r2SCAN+U run on NaVF6 [R-3] finished: atomic volume = 14 Å³/atom
r2SCAN run on monoclinic NaSbS2 [C2/c] finished: atomic volume = 24 Å³/atom [observed: NaSbS2 (P-1): volume = 23.95 Å³/atom (diffraction)]
r2SCAN run on BaTa2O6 [#123] finished: atomic volume = 14 Å³/atom
r2SCAN+rVV10 run on ZnMn2O4 [#141] finished: atomic volume = 11 Å³/atom [observed: volume = 10.80 Å³/atom (diffraction)]
r2SCAN run on PbCl2 [#136] finished: atomic volume = 34 Å³/atom [observed: PbCl2 (Pnma): volume = 25.91 Å³/atom (diffraction)]
r2SCAN+rVV10 run on GeAsTe [#166] finished: atomic volume = 26 Å³/atom
r2SCAN run on florenskyite (TiFeP) finished: atomic volume = 13 Å³/atom
PBE run on Mg2Cu3Zn [#166] finished: atomic volume = 15 Å³/atom
r2SCAN+D4 run on Li2AlTaO5 [#129] finished: atomic volume = 11 Å³/atom
r2SCAN run on BaOs2Ir4P2 [I4/mmm], no spin finished: atomic volume = 17 Å³/atom
r2SCAN run on VCr2Si [#225] finished: atomic volume = 12 Å³/atom
r2SCAN run on Hf5Sn3C [#193] finished: atomic volume = 19 Å³/atom